DFT results

1. calcite-type AlBO3 (space group R-3c), +1.5% biaxial strain in the (0001) plane: HSE06@PBE computed band-gap energy 7.90 eV
2. Cu3Ba2ScO7 (space group Pmmm, #47): GGA-PBEsol (remark: doubtful) electronic DOS in a window of about ±0.4 eV centered on the Fermi energy 0.284 states/eV per atom
3. SnK2Cl6 (space group P2_1/c, #14): MACE-MPA-0 (machine-learned potential) ΔH_f -1.60 eV atom⁻¹; vs measured: SnK2Cl6 (Fm-3m): formation enthalpy -1477 kJ/mol, or -1.7009 eV/atom (298 K)
4. PtNa2O2 (space group Immm, #71), -2.4% equibiaxial strain in (001): PET-OMAD-S (machine-learned potential) wavenumber of the lowest-lying optical phonon at the Brillouin zone centre (negative if imaginary) 130.3 1/cm
5. Mo2TiReTe8 (space group Pmm2, #25): optB86b-vdW electronic DOS in a window of about ±0.4 eV centered on the Fermi energy 0.609 states/eV per atom, spin polarisation near the Fermi level 1.41 %, largest on-site spin moment 0.128 μB
6. dhcp Al (space group P63/mmc): GGA-PBEsol ρ_calc 2.759 g/cm^3, ⟨d_NN⟩ 2.836 Å, lattice parameter a 2.836 Å, c-axis length 9.326 Å, average distance from the Al site to its 12 nearest neighbors 2.843 Å; vs measured: Al (phase not stated): density 2.7 g/cm³ (293 K, cubic)
7. ZnCdSSe (space group P3m1, #156), under biaxial strain of +2.4% in the (0001) plane, other dimensions fixed: Stillinger-Weber (force field) wavenumber of the lowest-lying optical phonon at the Brillouin zone centre (negative if imaginary) 88.02 1/cm
8. TaTi2KO6 (space group P4mm, #99): GGA-PBE (remark: not the ground state) mean atomic volume 14.3 Å^3/atom
9. BN (space group P6_3/mmc, #194), -0.5% equibiaxial strain in (0001): DFT-LDA (remark: doubtful) directionally averaged hole effective mass (harmonic mean) 1.082 m₀
10. NbFeBa2O6 (space group P4/mmm, #123), P4/mmm ordered phase, 33% dissimilar pairs: r²SCAN (remark: not the ground state) magnetic moment per atom 0.47 μ_B/atom
11. Pd2AuAg (space group C2/m): GGA-PBE electronic DOS g(E_F) 0.571 states/eV per atom, average v_F 5.290 10⁵ m/s
12. NbTa3O8 (space group P2/m, #10): GGA-PBE electronic DOS in a window of about ±0.4 eV centered on the Fermi energy 0.420 states/eV per atom
13. AlMg (space group P2/m, #10), +1% uniaxial deformation along [001], cell otherwise fixed: GGA-PBEsol ⟨d_NN⟩ 2.901 Å, minimum first-shell distance around Mg 2.933 Å, longest Mg–X distance (X = first-shell neighbor) 3.502 Å
14. CoCu3 (space group R-3m): LAK magnetic moment per atom 0.48 μ_B/atom
15. CdHgSeTe (space group R3m, #160), keeping the HgZnSeTe lattice: RPBE (remark: doubtful) C44 6.31 GPa, Voigt-Reuss-Hill Poisson ratio ν_VRH 0.426, polycrystalline longitudinal elastic wave velocity v_l 3.088 km s⁻¹, transverse elastic wave velocity in the polycrystal 1.111 km s⁻¹, θ_D^el 118.5 K
16. Al2GaScN4 (space group Pm, #6): mBJ (remark: doubtful) directionally averaged hole effective mass (harmonic mean) 2.132 m₀
17. Al2NP (space group P3m1), +2% biaxial strain in the (0001) plane: PET-MAD-S 1.6 (machine-learned potential) total energy per atom referenced to zero strain 7.950 meV atom⁻¹, ⟨σ_∥⟩ (tension positive) 4.080 GPa
18. 6H-CdI2 (space group P-3m1), -1.5% biaxial strain in the (0001) plane: r2SCAN+rVV10 computed direct band gap 2.667 eV; vs measured: CdI2 (P63mc): smallest direct gap 3.8 eV (at an unstated temperature, by optical reflectivity, on a single crystal)
19. Zr2SrBaO6 (space group P4/mmm, #123), under biaxial strain of +2% in the (001) plane, other dimensions fixed: rigid-ion Morse (force field) total energy per atom referenced to zero strain 15.57 meV atom⁻¹, ⟨σ_∥⟩ (tension positive) 8.039 GPa
20. W2Re2Se7Te (space group Pm), +1.5% uniaxial strain along [100]: PBE+D3(BJ) longest Se–X distance (X = first-shell neighbor) 2.601 Å, mean lateral strain ε_lat -0.347 %
21. PbSc2NbO6 (space group R32): MS2 (remark: doubtful: it includes the strain energy of another functional's geometry) ΔH_f -2.61 eV atom⁻¹
22. AlB2As3 (space group P-3m1, #164): r2SCAN+D4 electronic DOS in a window of about ±0.4 eV centered on the Fermi energy 0.326 states/eV per atom
23. B5P3As2 (space group R3m), +3% biaxial strain in the (0001) plane, other dimensions held: SCAN directionally averaged hole effective mass (harmonic mean) 0.268 m₀, total energy per atom referenced to zero strain 28.00 meV atom⁻¹, ⟨σ_∥⟩ (tension positive) 11.45 GPa
24. Ni6WTa (space group P-6m2, #187): EAM (force field) mean atomic volume 11.8 Å^3/atom
25. Ti2SSe3, nanosheet, uniaxially strained in-plane by +0.75%, normal to a shortest lattice vector: GGA-PBE workfunction 5.32 eV
26. WMoO6 (space group P4/mmm, #123): GGA-PBEsol wavenumber of the lowest-lying optical phonon at the Brillouin zone centre (negative if imaginary) -395.5 1/cm
27. NbAl (space group P4/mmm): GGA-PBE (remark: without LO-TO splitting) highest Γ-point phonon frequency 303 1/cm
28. Zn5S4Se (space group R3m): PET-OMat-S (machine-learned potential) ΔH_f -0.79 eV atom⁻¹
29. CsCl-type CsI, pressurized to 3 GPa: PBEsol+D3(BJ) mean atomic volume 37.4 Å^3/atom; vs measured: CsI (Pm-3m) at ambient pressure: volume 47.62 Å³/atom (diffraction)
30. Fe3Mo3ZrGe6 (space group Cmm2, #35): GGA-PBE (remark: not the ground state) magnetic moment per atom 0.54 μ_B/atom
31. InSc3N4 (space group C2/m, #12), -0.5% equibiaxial strain in (001): GGA-PBEsol lattice parameter a 20.84 Å, unit-cell edge length b 3.184 Å, c-axis length 5.554 Å, ρ_calc 5.534 g/cm^3, ⟨d_NN⟩ 2.225 Å, minimum first-shell distance around Sc 2.192 Å
32. PdLi2O2 (space group Immm, #71), -0.75% [010] uniaxial strain: GW (G0W0@PBEsol) computed direct band gap 3.424 eV